Calculated properties

orthorhombic perovskite MgTiO3 (Pnma) / r2SCAN / theoretical E_gap: 2.87 eV [measured: MgTiO3 (R-3): band gap = 3.7 eV (298 K)]
Ca2IrO3 (Immm) / r2SCAN / lowest Γ-point phonon frequency excluding acoustic modes (imaginary reported as negative): 139.2 cm^-1
MoSe3 (No. 182) / r2SCAN (remark: doubtful: the cell's symmetry or starting geometry may have kept it from a lower structure; without LO-TO splitting) / highest Γ-point phonon frequency: 277 cm^-1
AgCuAl2 (No. 8) / PBEsol / atomic volume: 14.7 A^3/atom
AgCaCoH6 (No. 216) / M11-L / theoretical E_gap: 3.31 eV
In5N3P2 (No. 166) / PET-OMAD-S (machine-learned potential) / atomic volume: 15.5 A^3/atom
NaICl6 (No. 148) / PBEsol (remark: doubtful) / hole eff. mass (directional harmonic avg.): 4.614 m₀
CsNaTa2O6 (No. 225) / PBEsol (remark: doubtful) / hole eff. mass (directional harmonic avg.): 1.498 m₀
Sc2RhSn (No. 123) / HSE06 / theoretical E_gap: 0.00 eV
Rh2NiCu4 (No. 139) / r²SCAN+rVV10 / D(E) averaged from about 0.2 eV below to about 0.2 eV above EF: 0.944 states/eV per atom / spin polarization around the Fermi energy: -35.82 % / largest local magnetic moment (spin contribution): 0.692 μB
FeIr7 (Fm-3m), at 20 GPa / HISS (remark: not the ground state; doubtful) / D(E) averaged from about 0.2 eV below to about 0.2 eV above EF: 0.542 states/eV per atom
ScAu4 (No. 87), uniaxially strained by +1.6% along [110] / WC / D(E) averaged from about 0.2 eV below to about 0.2 eV above EF: 0.283 states/eV per atom
rock-salt AgCl (Fm-3m) / GFN1-xTB (tight binding) / atomic volume: 21.7 A^3/atom [measured: volume = 21.33 Å³/atom (diffraction)]
zinc blende AlP (No. 216), ε_biax = -2.4% in the (111) plane / r²SCANh / theoretical min. direct gap: 4.413 eV [measured: unstrained AlP (zincblende, F-43m): smallest direct gap = 3.63 eV (at zone centre, extrapolated to 0 K)]
skutterudite CoSb3, under an applied pressure of 1.5 GPa / r2SCAN / atomic volume: 22.8 A^3/atom [measured: CoSb3 (Im-3) at ambient pressure: volume = 23.69 Å³/atom (diffraction)]
In3Al2NP4 (R3m) / PET-OMAD-S (machine-learned potential) / B0: 79 GPa
Li2O (Fm-3m), +6.75% shear strain between [001] and [110] / OFR2 / theoretical E_gap: 5.06 eV [measured: unstrained Li2O (Fm-3m): band gap = 8.0 eV]
NiCu2Sn (No. 38), with the lattice vectors of AgCu2Sn / AM05 / theoretical E_gap: 0.00 eV
Sr4ZnAu (No. 123) / r2SCAN / D(E) averaged from about 0.4 eV below to about 0.4 eV above EF: 1.129 states/eV per atom
Cu2TeI5Br (No. 1) / r²SCAN+rVV10 / electron band mass: 0.49 m₀
Co5In (No. 189) / SevenNet-0 (machine-learned potential) / atomic volume: 12.5 A^3/atom
TaWRe2P4 (No. 42) / HSE06 / atomic volume: 14.3 A^3/atom
Li2Ba2ZrS5 (No. 12) / PET-OMat-S (machine-learned potential) / atomic volume: 23.8 A^3/atom
Rb2KTlI4 (No. 10), uniaxially strained by +1.2% along [100] / rev-vdW-DF2 / atomic volume: 46.9 A^3/atom
Ag2GaBSSe3 (No. 1), ε_biax = -1% in the (001) plane / PBEsol / atomic volume: 20.3 A^3/atom
Mg2ZnO3 (No. 71) / evGW0@r²SCAN / theoretical min. direct gap: 6.147 eV
Nb3Pd (No. 223) / r2SCAN (remark: doubtful) / electron-phonon mass enhancement parameter λ: 1.784 / electron mean free path at 300 K: 1.014 nm
ScNi2P2 (I4/mmm) / r2SCAN / electron-phonon resistivity at 300 K: 16.7 μΩ·cm
Pt9CdIn2 (No. 164) / PBEsol / theoretical E_gap: 0.00 eV
SnPb5S6 (P-31m) / optPBE-vdW / atomic volume: 27.4 A^3/atom
C15b Laves phase CaMgNi4 / HSE06 / lowest Γ-point phonon frequency excluding acoustic modes (imaginary reported as negative): 147.1 cm^-1
Ca2CdSe2F2 (No. 115) / LDA (remark: without LO-TO splitting) / highest Γ-point phonon frequency: 353 cm^-1